DFT results

Within DD-RSH-CAM, Cs2Y2S3Te (space group P3m1) (-4.5% biaxial strain in the (0001) plane, other dimensions held) is found to have a computed smallest direct gap of 2.416 eV.

Within r2SCAN+SOC, Ag2CaS3SeSi (space group P1) is found to have a computed smallest direct gap of 1.357 eV.

Within r2SCAN, NaSr2NSe (space group P4/mmm) is found to have a computed smallest direct gap of 0.328 eV.

C2LiO2 (space group C2/m) was studied in r2SCAN, where its computed smallest direct gap equals 2.916 eV.

Within TASK, ordered Sc0.25In0.5Al0.25N (space group Cmmm) (uniaxial [001] strain of -3%, laterally clamped) is found to have a computed smallest direct gap of 1.858 eV.

Within HSE06, PtRb2Se2 (space group Immm) (biaxially strained by +3.6% in the (100) plane) is found to have a computed smallest direct gap of 2.596 eV, an energy relative to the unstrained cell of 12.06 meV/atom and a mean in-plane stress, positive in tension of 1.710 GPa.

CsGaMg2Se4 (space group I-42m) was studied in DD-r2SCANH, where its computed smallest direct gap equals 2.924 eV.

Within B1WC, Br5ClGe2Sr (space group Cm) is found to have a computed smallest direct gap of 3.680 eV.

barium yttrium tantalate (Ba2YTaO6) (space group C2/m) (in the unit cell of Ba2LaTaO6) was studied in DD-RSH-CAM, where its computed smallest direct gap equals 6.056 eV. In experiments on unstrained Ba2YTaO6 (Fm-3m), the band gap is 4.6 eV (powder, diffuse reflectance).

Li2MgSiTe4 (space group I-42m) was studied in r2SCAN0, where its computed smallest direct gap equals 3.117 eV.

Within rev-vdW-DF2, GaPSiSe (space group P3m1) (on the lattice of GaPSiS) is found to have a computed smallest direct gap of 1.620 eV.

Within r2SCAN0, Al2As4Sr3 (space group C2/m) is found to have a computed smallest direct gap of 1.791 eV.